{"compound": "Ge3Bi2Se3Te3", "space_group": "C2/m", "method": "SevenNet-0 (machine-learned potential)", "volume [A^3/atom]": 29.7}
{"compound": "In", "space_group": "C2/m", "method": "PBEsol", "volume [A^3/atom]": 25.7, "observed": "In (I4/mmm): volume = 26.02 Å³/atom (diffraction)"}
{"compound": "Li2IrMoO6", "space_group": "R3", "method": "PET-OMat-S (machine-learned potential)", "volume [A^3/atom]": 10.2}
{"compound": "ScIn2AlO6", "space_group": "R3", "method": "WC", "volume [A^3/atom]": 11.5}
{"compound": "K5BaCrAs4", "space_group": "Cc", "method": "PBE", "volume [A^3/atom]": 33.9}
{"compound": "LaPd2Ge2", "space_group": "I4/mmm", "system": "[100] axis strained uniaxially by +1%", "method": "r2SCAN", "volume [A^3/atom]": 19.5}
{"compound": "CoCuSn2", "space_group": "P-6m2", "system": "[11-20] axis strained uniaxially by -1%", "method": "PBE", "volume [A^3/atom]": 18.1}
{"compound": "Y2ScInN4", "space_group": "I4/mmm", "system": "ε_biax = +2% in the (110) plane", "method": "PBEsol", "volume [A^3/atom]": 13.7}